Computed values

[r2SCAN+rVV10] ZnGaAsTe(0001) (P-3m1): γ_surf = 0.15 J m⁻²
[r2SCAN+U] magnesium cobalt oxide Mg3CoO4 (Pm-3m): largest local moment = 2.56 μB, spontaneous magnetization = 0.00 T, energetic preference for ferromagnetism over the lowest-lying alternative ordering = -91 meV per magnetic atom
[DFT-r2SCAN] Ca10(AsO4)6(O2) (P-3), (0001) facet: γ_surf = 0.76 J m⁻²
[r2SCAN+rVV10] tin sulfide SnS (P2_13), (100) facet: ionization energy = 4.87 eV; vs observed: SnS (Pnma): ionisation energy 4.71 eV (single crystal, (100) face, XPS valence band edge and secondary electron cutoff)
[DFT-r2SCAN] rock-salt RuH(100) (remark: on (100), next to Ru): r2SCAN energy of H2 fragments coadsorbed on neighboring sites = -1.85 eV
[DFT-r2SCAN] nickel indium boride Ni21InB20 (Pm-3m): formation energy = -0.24 eV atom⁻¹
[DFT-r2SCAN] AgZn2(AsO4)2 (P-1), (001) surface: ionization energy = 7.59 eV
[r2SCAN+rVV10] MgCd3S4 (Pm-3m): density ρ = 5.21 g cm⁻³, energy relative to the most stable decomposition products = 49 meV/atom, atomization energy per atom = 3.23 eV atom⁻¹
[G₀W₀@HSE06] rubidium vanadium oxide Rb4V2O7 (C2/m), start: HSE06: min. Eg^dir (G0W0, HSE06 start) = 6.71 eV, Eg^dir − Eg (HSE06+G0W0) = 0.06 eV
[DFT-r2SCAN] Ta-Ni-Os compound Ta6NiOs (Pm-3), (110) facet, no spin: WF = 4.25 eV
[vdW-DF3-opt2] lead tantalum sulfide Pb2TaS2 (P6_3/mmc): formation energy = -0.72 eV atom⁻¹
[DFT-r2SCAN] hexagonal GdInO3, neutral O vacancy: net magnetic moment of the vacancy supercell relative to the pristine supercell = 0.00 μB
[PET-MAD corrected by r2SCAN, by heating in classical dynamics] PbMg8Si7F48 (R-3), temperature: 1200: lowest temperature at which the thermally averaged structure changes symmetry on heating in MD with a DFT-corrected force field = 938 K
[DFT-HSE06] BaSrAlSbO6 (F-43m): theoretical Eg (direct) = 3.66 eV, theoretical fundamental gap including spin–orbit effects = 3.66 eV
[DFT-HSE06] thallium copper fluoride TlCuF3 (I4/mcm): theoretical energy band gap = 3.66 eV
[DFT-HSE06] Ba4Sb6O19 (I41/amd): theoretical Eg (direct) = 2.08 eV
[DFT-r2SCAN] LiV2CS2 (P-3m1): magnetization M = 0.00 μB per atom
[DFT-PBEsol] LiTi2N3 (Immm): theoretical Eg (direct) = 0.83 eV
[DFT-HSE06] rubidium cobalt oxide RbCoO2 (I-42d): largest local moment = 2.84 μB, spontaneous magnetization = 0.00 T, energetic preference for ferromagnetism over the lowest-lying alternative ordering = -271.5 meV per magnetic atom
[DFT-r2SCAN] zinc iridium sulfide ZnIr2S4 (Fd-3m), (110) facet (remark: may be polar): γ_surf = 1.24 J m⁻²
[DFT-HSE06] SiP (P6_3/mmc): theoretical Eg (direct) = 2.66 eV, density ρ = 2.16 g cm⁻³, energy relative to the most stable decomposition products = 13 meV/atom; vs observed: SiP (Cmc21): band gap 1.71 eV, density 2.4 g/cm³ (powder)
[DFT-HSE06] Sc2O2S (P6_3/mmc): theoretical energy band gap = 3.19 eV
[r2SCAN+rVV10] magnesium tin telluride Mg22SnTe24 (P1): mean atomic volume = 33.6 Å^3/atom
[DFT-r2SCAN] Th35N36 (P4/mmm): formation energy = -1.70 eV atom⁻¹
[r2SCANh] Mg16Sb8N23H (P1): magnetization M = 0.00 μB per atom
[DFT-r2SCAN] Pt-Al compound Pt8Al (I4/mmm): mean atomic volume = 15.0 Å^3/atom
[r2SCAN+rVV10] AlPoAt (Pnma): magnetization M = 0.00 μB per atom
[DFT-r2SCAN] Sc3Ti3C4 (P-3m1): mean atomic volume = 13.8 Å^3/atom
[DFT-HSE06] HfSb2S5 (R-3m): theoretical Eg (direct) = 1.17 eV, theoretical fundamental gap including spin–orbit effects = 0.83 eV
[an optimally tuned hybrid (PBE-based)] MoTe2O7 (P2_1/c): tuned amount of Fock exchange in the short range = 24.7 %, spread Ω of the Wannier function used in the optimal tuning = 0.91 Å²
[DFT-HSE06] Hf3Se2S4 (C2/m): theoretical Eg (direct) = 2.33 eV, theoretical fundamental gap including spin–orbit effects = 1.64 eV
[r2SCAN+U] ZnFe2(SeO4)4(001) (P-1), on: cation: H2O adsorption energy at a metal or metalloid cation site = -1.03 eV, NH3 adsorption energy at a metal or metalloid cation site = -1.46 eV, cation-site adsorption energy of H2O relative to that of NH3 = 0.43 eV